- Mg1 O4 Rb1 Ta1 (space group No. 11): HSE06 volume 16 Å^3/atom
- eta-UO3: r2SCAN+rVV10 volume 13 Å^3/atom; vs measured: UO3 (Pm-3m): volume = 17.82 Å³/atom (diffraction)
- Ba2 Co1 O6 Ru1 (space group No. 12): r2SCAN volume 13 Å^3/atom
- PbCo2(HPO3)3 (space group R3m): r2SCAN+U volume 12 Å^3/atom; vs measured: volume = 11.55 Å³/atom (293 K, diffraction)
- Br1 N3 O1 Th3 (space group No. 63): r2SCAN+rVV10 volume 20 Å^3/atom
- Nb1 Sb5 U3 (space group No. 193): PBEsol volume 23 Å^3/atom
- Mg2 Rh1 (space group No. 139): PBE volume 17 Å^3/atom
- Ac1 B2 Cl1 (space group No. 139): r2SCAN+rVV10 volume 18 Å^3/atom
- Cr3C (space group Pnma): PBE volume 10 Å^3/atom
- NiAs-type VS (space group No. 194): PBE volume 13 Å^3/atom; vs measured: volume = 14.21 Å³/atom (diffraction)
- Ga1 La3 N3 Sb1 (space group No. 176), without spin polarization: r2SCAN+rVV10 volume 21 Å^3/atom
- Co1 F1 H2 O2 (space group No. 19): r2SCAN+U+rVV10 volume 7 Å^3/atom
- Ba1 N1 Rh1 (space group No. 194): r2SCAN+rVV10 volume 25 Å^3/atom
- F1 S1 Sb1 (space group No. 4): r2SCAN+D4 volume 21 Å^3/atom
- FeCrReO6 (space group P-421m): r2SCAN+rVV10 volume 10 Å^3/atom
- As3 Li7 Pt2 (space group No. 164): r2SCAN volume 14 Å^3/atom